DFT results

Formula; Symmetry; Case; Theory; Remark; Theoretical band gap [eV]; experiment
NiIn3; P42/mnm; -; r2SCAN; -; 0.00; -
LuO(OH); Pnma; -; HSE06; -; 5.52; -
Zr2Co3CuSn2; P-4m2; -; r2SCAN; -; 0.00; -
Fe5Nb2O12; P1; -; r2SCAN+U; -; 0.90; -
wurtsalt ZnZrN2; -; -; HSE06; -; 3.21; -
Ba2PdH4; Pnma; -; DD-r2SCANH with spin-orbit coupling; -; 2.69; -
LaTh2O4N; Imm2; -; HSE06; -; 3.13; -
Ba2TbO3I; P4/nmm; -; HSE06; 4f levels left out; 4.56; -
NaCrO2(SO4); Ama2; -; r2SCAN+U; -; 1.76; -
perovskite LaWN3; -; -; r2SCAN+D4; -; 1.43; band gap 1.2 eV (powder)
La3In; Pmmn; -; r2SCAN; -; 0.00; La3In (Pm-3m): band gap 0 eV (a metal, no gap)
tetragonal scheelite BiVO4; -; -; HSE06; -; 3.24; -
chalcopyrite CuAlS2; I-42d; -; DD-RSH-CAM with spin-orbit coupling; -; 4.01; band gap 3.49 eV (chalcopyrite, 300 K, direct, electroreflectance)
YNbN2I2; P2/c; -; HSE06; -; 2.21; -
NaCaAlF6; P321; -; r2SCAN0; -; 10.92; -
La3YTe6; R-3c; -; HSE06; -; 1.46; -
MnAlSi; P4mm; -; PBE; -; 0.00; -
CsSCN; Pnma; -; HSE06; -; 5.45; -
K2Se2; P-62m; -; HSE06; -; 1.68; -
Rb2Sr(O2)2; I-42d; -; DD-r2SCANH with spin-orbit coupling; -; 6.25; -
YbHfO3; Pnma; -; r2SCAN; -; 0.75; -
TiNiP; Pnma; -; PBE; -; 0.00; -
NaBiTe2; R-3m; -; HSE06 with spin-orbit coupling; -; 0.75; -
NaLiMgSe2; P3m1; -; r2SCANh; -; 3.38; -
LuTe; P-6m2; spin polarization neglected; r2SCAN; -; 0.00; -
Ag2CrF6; P1; -; r2SCAN+U; -; 0.08; -
AgCd2InSe4; Pc; -; HSE06; -; 1.22; -
Pd2S3Cl; C2/m; -; r2SCAN+rVV10; -; 0.45; -
NaFe5WO11; P63mc; -; r2SCAN+U; -; 2.08; -
BaBePH; P3m1; -; HSE06; -; 2.08; -
Nb3Mo2N6; P-6m2; -; PBE; -; 0.00; -
Ca3N2; P-3m1; -; DD-RSH-CAM; -; 3.23; Ca3N2 (α, anti-bixbyite, Ia-3): band gap 1.55 eV